- alpha-Bi2Mg3 in P-3m1, No. 164: PBE0 elastic modulus C33 76.6 GPa, elastic modulus C44 13.2 GPa, elastic modulus C66 16.8 GPa
- CaWO4 in I41/a: RPBE elastic modulus C33 93.7 GPa, elastic modulus C44 23.3 GPa, elastic modulus C66 27.3 GPa; vs experiment: C33 127 GPa (tetragonal, single crystal, 298 K), C44 33.7 GPa (scheelite, single crystal, 298 K), C66 40.7 GPa (scheelite, single crystal, 298 K)
- Ti2Yb2O7 in Fd-3m, No. 227: r²SCAN elastic modulus C33 366 GPa, elastic modulus C44 103 GPa, elastic modulus C66 103 GPa
- Au: r2SCANh elastic modulus C33 168 GPa, elastic modulus C44 28.4 GPa, elastic modulus C66 28.4 GPa; vs experiment: C44 42 GPa (fcc)
- Cu: rVV10 elastic modulus C33 174 GPa, elastic modulus C44 75.8 GPa, elastic modulus C66 75.8 GPa; vs experiment: C44 75.6 GPa (single crystal, 300 K, ultrasonic pulse-echo), C66 75.2 GPa (single crystal)
- B2 RuAl in Pm-3m: GGA-PBE elastic modulus C33 317 GPa, elastic modulus C44 124 GPa, elastic modulus C66 124 GPa
- AlSb: AM05 elastic modulus C33 80.5 GPa, elastic modulus C44 37.8 GPa, elastic modulus C66 37.8 GPa; vs experiment: C44 41.6 GPa (300 K)
- Re2P in Pnma: LDA elastic modulus C33 553 GPa, elastic modulus C44 230 GPa, elastic modulus C66 191 GPa
- rock-salt RbI in Fm-3m: optB86b-vdW elastic modulus C33 31.9 GPa, elastic modulus C44 2.5 GPa, elastic modulus C66 2.5 GPa; vs experiment: C44 2.79 GPa (300 K)
- PbBrF in P4/nmm: r2SCAN0 elastic modulus C33 33.2 GPa, elastic modulus C44 20.0 GPa, elastic modulus C66 30.7 GPa
- fluorite CdF2 in Fm-3m, No. 225: revTPSS elastic modulus C33 175 GPa, elastic modulus C44 22.0 GPa, elastic modulus C66 22.0 GPa; vs experiment: C44 22 GPa (fluorite, single crystal, 295 K)
- sellaite (MgF2): r²SCAN elastic modulus C33 214 GPa, elastic modulus C44 58.8 GPa, elastic modulus C66 104 GPa; vs experiment: C33 201 GPa (single crystal), C44 55.4 GPa (single crystal), C66 95.7 GPa (298 K, ultrasonic pulse superposition)
- wulfenite (MoPbO4): rev-vdW-DF2 elastic modulus C33 93.6 GPa, elastic modulus C44 26.6 GPa, elastic modulus C66 39.8 GPa; vs experiment: C33 95.2 GPa (single crystal, 293 K), C44 26.4 GPa (wulfenite, single crystal, 298 K), C66 34.8 GPa (single crystal)
- CrLiGe2O6 pyroxene: vdW-DF2 elastic modulus C33 142 GPa, elastic modulus C44 52.6 GPa, elastic modulus C66 61.8 GPa
- diamond-cubic Ge in Fd-3m: optB86b-vdW elastic modulus C33 108 GPa, elastic modulus C44 57.8 GPa, elastic modulus C66 57.8 GPa; vs experiment: C44 66.8 GPa (single crystal, 298 K)
- NaI in Fm-3m, No. 225: OFR2 elastic modulus C33 38.1 GPa, elastic modulus C44 7.6 GPa, elastic modulus C66 7.6 GPa; vs experiment: C44 7.36 GPa (rocksalt)